First-principles data

Calculations on Ni2Ge (space group P6_3/mmc) (in the Pt2Ge lattice) with GGA-PBEsol (remark: doubtful: the k-mesh, or the interpolation on it, may be too coarse) yield a density of states within about 0.2 eV of the Fermi energy of 0.858 states/eV per atom.

Calculations on InAl3P2As2 (space group I212121) with PET-OMat-S (machine-learned potential) yield a ΔHf of -0.46 eV/atom.

Calculations on ordered Ge0.25Si0.75 (space group R3m) (under 1.5 GPa) with PET-OMAD-S (machine-learned potential) yield a mean atomic volume of 20.2 Å³/atom.

As measured, BaRuO3 (R-3m) has a volume of 13.78 Å³/atom (diffraction). With AM05, we obtain for cubic perovskite BaRuO3 (space group Pm-3m) a mean atomic volume of 12.7 Å³/atom.

With GGA-PBE, we obtain for AlBN2 (space group Cm) (+0.5% (001) biaxial strain) a computed band gap of 2.23 eV.

Calculations on ordered Ge2.5Si0.5N4 (space group I-4) (+2.4% (001) biaxial strain) with PBE0@PBE yield a computed direct gap Eg,dir of 4.179 eV.

With PET-OMAD-S (machine-learned potential), we obtain for CdPbTe2 (space group P3m1) (remark: without LO-TO splitting) a highest phonon wavenumber at q = 0 (without LO–TO splitting) of 143 cm-1.

With r2SCAN meta-GGA, we obtain for Ge3C (space group P3m1) a mean atomic volume of 17.2 Å³/atom.

Calculations on Zn7S3Se2Te2 (space group Imm2) with Stillinger-Weber (force field) yield a bulk modulus B of 84 GPa.

With PBE+U, we obtain for Cr2Ti7Tl2O19 (space group C2/m) a largest atomic spin magnetic moment of 2.860 Bohr magnetons.

With GGA-PBEsol, we obtain for Ge3Zr2TiO9 (space group Amm2) (remark: without LO-TO splitting) a highest phonon wavenumber at q = 0 (without LO–TO splitting) of 781 cm-1.

With GGA-PBE, we obtain for Co2RhNiP2 (space group P-62m) a lattice parameter a of 6.024 Å, a lattice parameter c of 6.682 Å, a density ρ of 8.098 g/cm³, a ⟨dNN⟩ of 2.274 Å, a shortest center-to-vertex distance in the Co coordination polyhedron of 2.345 Å and a largest Co–ligand distance in the first coordination shell of 2.975 Å.

Calculations on Ca2TlTaO6 (space group P4/mmm) with GGA-PBEsol yield a computed band gap of 0.00 eV.

Calculations on NaLiGe2Ta2O10 (space group C2) (under 8 GPa) with HSE06@PBE yield a computed band gap of 5.49 eV.

When MnBaO3 (hexagonal, P63/mmc) is measured, the ordered moment is 3 μB (for Mn, 1.8 K). Calculations on MnBaO3 (space group R3m) with mBJ yield a largest atomic spin magnetic moment of 2.536 Bohr magnetons.

With GGA-PBE, we obtain for Fe9Ga2Ge (space group I4/mmm) a density of states within about 0.4 eV of the Fermi energy of 0.924 states/eV per atom, a spin polarisation near the Fermi level of -32.92 % and a largest atomic spin magnetic moment of 2.452 Bohr magnetons.

With MACE-MPA-0 (machine-learned potential), we obtain for CoMgPt2O4 (space group P2/m) a modulus of rigidity (Hill average) of 59.08 GPa and a Young's modulus E in the Hill approximation of 153.9 GPa.

In the lab, GaS (P63/mmc) shows a volume of 21.57 Å³/atom (diffraction). With PBE+D3, we obtain for 2H-GaS a mean atomic volume of 22.2 Å³/atom.

Calculations on GaScY6N8 (space group C2/m) ([010] axis strained uniaxially by -1.5%) with GGA-PBEsol yield a largest N–ligand distance in the first coordination shell of 2.465 Å and an average lateral strain of 0.405 %.

With r2SCAN meta-GGA, we obtain for ordered Si0.5Ge0.5 (space group Imm2) a ΔHf of 0.01 eV/atom.

Calculations on Bi (space group P4/nmm) (under 1.5 GPa) with PET-OMat-S (machine-learned potential) yield a lowest optical phonon frequency at Γ (imaginary shown as negative) of 20.86 cm-1.

Calculations on Ir2Pt2SiGe3 (space group Pm) with PET-OMat-S (machine-learned potential) (remark: without LO-TO splitting) yield a highest phonon wavenumber at q = 0 (without LO–TO splitting) of 374 cm-1.

With r2SCAN meta-GGA, we obtain for Zn4S3Te (space group Cm) (-3% biaxial strain in the (001) plane, other dimensions held) (remark: doubtful) a direction-averaged hole mass mh (harmonic mean) of 0.374 m_0.

Calculations on ordered Hf0.6Zr0.4N (space group C2/m) ((001) biaxial strain, ε∥ = +4.5%, ε⊥ = 0) with SevenNet-l3i5 (machine-learned potential) yield an E_strain of 81.53 meV/atom and a half-trace of the in-plane stress tensor (compression negative) of 21.57 GPa.

With PW91, we obtain for Na2CoMnO4 (space group I-4m2) (remark: doubtful) a density of states within about 0.2 eV of the Fermi energy of 0.862 states/eV per atom and a spin polarisation near the Fermi level of -61.03 %.

Calculations on Zr2Sr2OSe5 (space group Amm2) with GGA-PBE yield a mean atomic volume of 27.3 Å³/atom.

With SevenNet-l3i5 (machine-learned potential), we obtain for AlGa2InO6 (space group Cm) ([100] axis strained uniaxially by -1%) a mean atomic volume of 11.4 Å³/atom.

In experiments on TiO2 (P42/mnm), the volume is 10.41 Å³/atom (diffraction). With rigid-ion Morse (force field), we obtain for TiO2 (space group P3_121) a mean atomic volume of 19.2 Å³/atom.

Calculations on NiPtHf2Si2 (space group P2_1/m) with MACE-MPA-0 (machine-learned potential) yield a bulk modulus B of 187 GPa.

As measured, unstrained HfS0.5Se1.5 (alloy, P-3m1) has a band gap of 1.35 eV (300 K, optical absorption edge). Calculations on ordered HfS0.5Se1.5 (space group P3m1) ([11-20] axis strained uniaxially by +2.4%) with GW (G0W0 from LDA) yield a computed direct gap Eg,dir of 1.647 eV.

Calculations on NiPtTi2Si4 (space group Pm) with GGA-PBE yield a density of states within about 0.2 eV of the Fermi energy of 0.428 states/eV per atom.

In experiments on RuO2 (P42/mnm) at ambient pressure, the density is 7.05 g/cm³. In experiments on RuO2 (rutile, P42/mnm) at ambient pressure, a = 4.497, c = 3.105 Å. With GGA-PBE, we obtain for rutile RuO2 (under 3 GPa) a lattice parameter a of 4.503 Å, a lattice parameter c of 3.115 Å, a density ρ of 6.998 g/cm³, a ⟨dNN⟩ of 1.947 Å, a shortest center-to-vertex distance in the O coordination polyhedron of 1.947 Å and a largest O–ligand distance in the first coordination shell of 1.989 Å.